| crystal | space group | system | theory | remark | result | experiment |
|---|---|---|---|---|---|---|
| In2GaAlO6 | Cm | +1.2% uniaxial strain along [100] | GGA-PBE | - | lattice parameter along the a axis 12.47 Å; b lattice parameter 3.158 Å; lattice constant c 6.420 Å; ρ 5.782 g/cc; mean nearest-neighbor separation 1.959 Å; shortest In–X distance (X in the first shell) 2.024 Å | - |
| PtNiSi | F-43m | at 20 GPa | GGA-PBE | - | lattice parameter along the a axis 5.446 Å; ρ 11.59 g/cc; mean nearest-neighbor separation 2.358 Å; shortest Si–X distance (X in the first shell) 2.358 Å; longest Si bond length in the first coordination shell 2.358 Å; relative change in volume ΔV/V0 -8.856 % | - |
| KNaWCl6 | F-43m | - | GGA-PBEsol | - | lattice parameter along the a axis 9.586 Å; ρ 3.458 g/cc; mean nearest-neighbor separation 2.583 Å | - |
| BePdF6 | R-3 | - | GGA-PBE | - | lattice parameter along the a axis 4.814 Å; lattice constant c 12.73 Å; ρ 4.474 g/cc; mean nearest-neighbor separation 1.791 Å; shortest Be–X distance (X in the first shell) 1.769 Å; longest Be bond length in the first coordination shell 1.769 Å | - |
| In3AlO6 | R3 | -1.6% biaxial strain in the (0001) plane | DFT-LDA | - | lattice parameter along the a axis 5.209 Å; lattice constant c 14.15 Å; ρ 7.003 g/cc; mean nearest-neighbor separation 1.965 Å; shortest In–X distance (X in the first shell) 2.073 Å; longest In bond length in the first coordination shell 2.249 Å | - |
| trigonal Te | P3121 | -2% biaxial strain in the (0001) plane | PBE+D3(BJ) | - | lattice parameter along the a axis 4.224 Å; lattice constant c 6.067 Å; ρ 6.782 g/cc; mean nearest-neighbor separation 2.925 Å; shortest Te–X distance (X in the first shell) 2.925 Å; longest Te bond length in the first coordination shell 2.925 Å | unstrained Te (A8 (Se type), hexagonal, P3121): a = 4.457, c = 5.927 Å (298 K); unstrained Te (hexagonal-rhombohedral, P3121): density 6.24 g/cm³ (293 K) |
| A15 Mo3Si | - | - | GGA-PBEsol | - | lattice parameter along the a axis 4.865 Å; ρ 9.115 g/cc; mean nearest-neighbor separation 2.504 Å; shortest Mo–X distance (X in the first shell) 2.432 Å; longest Mo bond length in the first coordination shell 2.979 Å | a = 4.89 Å, density 8.94 g/cm³ (cubic) |
| Fe2Co3Ag3 | P4mm | - | GGA-PBEsol | - | lattice parameter along the a axis 3.822 Å; lattice constant c 7.208 Å; ρ 9.653 g/cc; mean nearest-neighbor separation 2.506 Å; shortest Co–X distance (X in the first shell) 2.389 Å; longest Co bond length in the first coordination shell 2.723 Å | - |
| Co3Cu2 | C2/m | - | GGA-PBEsol | - | lattice parameter along the a axis 7.852 Å; b lattice parameter 3.497 Å; lattice constant c 5.561 Å; ρ 9.291 g/cc; mean nearest-neighbor separation 2.441 Å; interaxial angle β in the conventional cell 134.7 degrees | - |
| InI | Cmcm | at 6 GPa | r²SCAN | - | lattice parameter along the a axis 4.633 Å; b lattice parameter 12.00 Å; lattice constant c 4.418 Å; ρ 6.534 g/cc; mean nearest-neighbor separation 3.114 Å; shortest I–X distance (X in the first shell) 3.114 Å | InI (Cmcm): a = 4.75, b = 12.76, c = 4.91 Å (diffraction, on the paper's own axes); InI (Cmcm) at ambient pressure: density 5.3 g/cm³ |
| Li2NaGa2 | I4/mmm | - | GGA-PBEsol | doubtful | lattice parameter along the a axis 4.882 Å | - |
| rhombohedral BiFeO3 | R3c | -1.5% biaxial strain in the (0001) plane | GGA-PBE | not the ground state | lattice parameter along the a axis 5.487 Å; lattice constant c 14.00 Å; ρ 8.542 g/cc; mean nearest-neighbor separation 2.048 Å; shortest Bi–X distance (X in the first shell) 2.363 Å; longest Bi bond length in the first coordination shell 2.457 Å | unstrained BiFeO3 (R3c): density 8.38 g/cm³ (bulk); unstrained BiFeO3 (trigonal, R3c): a = 5.588, c = 13.867 Å |
| Ni2CuSn | F-43m | at 6 GPa | r²SCAN | - | lattice parameter along the a axis 5.867 Å; ρ 9.855 g/cc; mean nearest-neighbor separation 2.541 Å; shortest Ni–X distance (X in the first shell) 2.541 Å; longest Ni bond length in the first coordination shell 2.541 Å; relative change in volume ΔV/V0 -3.289 % | - |
| MgCd3Zn2O6 | P3m1 | - | GGA-PBE | - | lattice parameter along the a axis 3.445 Å; lattice constant c 34.12 Å; ρ 5.571 g/cc; mean nearest-neighbor separation 2.062 Å; shortest Cd–X distance (X in the first shell) 2.185 Å; longest Cd bond length in the first coordination shell 2.240 Å | - |
| BeZn3Te4 | Cm | - | GGA-PBE | - | lattice parameter along the a axis 14.83 Å; b lattice parameter 8.559 Å; lattice constant c 7.407 Å; ρ 5.365 g/cc; mean nearest-neighbor separation 2.558 Å; interaxial angle β in the conventional cell 109.6 degrees | - |
| HfTi4Se10 | P-3m1 | -1.5% uniaxial strain along [1-100] | PBE+D3(BJ) | - | lattice parameter along the a axis 3.497 Å; lattice constant c 29.49 Å; ρ 6.111 g/cc; mean nearest-neighbor separation 2.556 Å; shortest Se–X distance (X in the first shell) 2.538 Å; longest Se bond length in the first coordination shell 2.633 Å | - |
| Ge3SSeTe | P3m1 | -0.75% biaxial strain in the (11-20) plane | GGA-PBE | - | lattice parameter along the a axis 3.991 Å; lattice constant c 10.34 Å; ρ 5.285 g/cc; mean nearest-neighbor separation 2.683 Å; shortest Se–X distance (X in the first shell) 2.673 Å; out-of-plane strain normal to (11-20) 0.368 % | - |
| MgCdSn2O6 | R3 | -1.5% biaxial strain in the (11-20) plane | GGA-PBE | - | lattice parameter along the a axis 5.410 Å; lattice constant c 14.43 Å; ρ 6.323 g/cc; mean nearest-neighbor separation 2.081 Å; shortest Mg–X distance (X in the first shell) 2.076 Å; longest Mg bond length in the first coordination shell 2.218 Å | - |
| Mo2S3Se | Pmn21 | +1.5% biaxial strain in the (010) plane | PBE+D3(BJ) | - | lattice parameter along the a axis 3.227 Å; b lattice parameter 12.22 Å; lattice constant c 5.583 Å; ρ 5.535 g/cc; mean nearest-neighbor separation 2.429 Å; shortest Mo–X distance (X in the first shell) 2.401 Å | - |
| Al4HfZrC5 | R3m | - | r²SCAN | - | lattice parameter along the a axis 3.328 Å; lattice constant c 40.89 Å; ρ 5.561 g/cc; mean nearest-neighbor separation 2.082 Å; shortest C–X distance (X in the first shell) 1.933 Å; longest C bond length in the first coordination shell 2.377 Å | - |
| Fe6GaSn | P-6m2 | at 2.5 GPa | GGA-PBE | - | lattice parameter along the a axis 5.286 Å; lattice constant c 4.251 Å; ρ 8.450 g/cc; mean nearest-neighbor separation 2.525 Å; shortest Fe–X distance (X in the first shell) 2.441 Å; longest Fe bond length in the first coordination shell 2.845 Å | - |
| Sc2AlBi3 | P-6m2 | - | GGA-PBE | - | lattice parameter along the a axis 4.354 Å; lattice constant c 10.19 Å; ρ 7.382 g/cc; mean nearest-neighbor separation 3.013 Å | - |
| Hf2Ti3N5 | I4/mmm | - | GGA-PBE | - | lattice parameter along the a axis 3.107 Å; lattice constant c 21.88 Å; ρ 8.972 g/cc; mean nearest-neighbor separation 2.117 Å; shortest N–X distance (X in the first shell) 2.048 Å; longest N bond length in the first coordination shell 2.344 Å | - |
| Si2GeSn | R3m | -0.5% uniaxial strain along [11-20] | GGA-PBE | - | lattice parameter along the a axis 4.110 Å; lattice constant c 20.34 Å; ρ 4.156 g/cc; mean nearest-neighbor separation 2.471 Å; shortest Ge–X distance (X in the first shell) 2.414 Å; longest Ge bond length in the first coordination shell 2.589 Å | - |